DFT results

Within r²SCAN+rVV10, P2 Pt1 S6 (C2) (remark: without LO-TO splitting) is found to have a top optical phonon of 590 cm⁻¹.

Within r2SCAN, Na2ZnSi2O6 (Fdd2) (remark: without LO-TO splitting) is found to have a top optical phonon of 1076 cm⁻¹.

SrNiN3 (C2/m) was studied in r2SCAN (remark: without LO-TO splitting), where its top optical phonon equals 2011 cm⁻¹.

Within r²SCAN+U, F1 O4 P1 W1 (C2/c) (remark: without LO-TO splitting) is found to have a top optical phonon of 1167 cm⁻¹.

T′-lanthanum copper oxide (I4/mmm) was studied in PBEsol+U (remark: without LO-TO splitting), where its top optical phonon equals 486 cm⁻¹. Experiment gives La2CuO4 (Cmce) a highest zone-centre phonon of 684 cm⁻¹ (10 K, infrared reflectance with Kramers-Kronig analysis).

Within r2SCAN, Br1 La3 O4 (Cmcm) (remark: without LO-TO splitting) is found to have a top optical phonon of 526 cm⁻¹.

Within r2SCAN, Ga2 In6 O8 Pt1 (Fm3̄m) (remark: without LO-TO splitting) is found to have a top optical phonon of 626 cm⁻¹.

Within r2SCAN, Al1 Cd1 I1 O6 (P3̄1c) (remark: without LO-TO splitting) is found to have a top optical phonon of 786 cm⁻¹.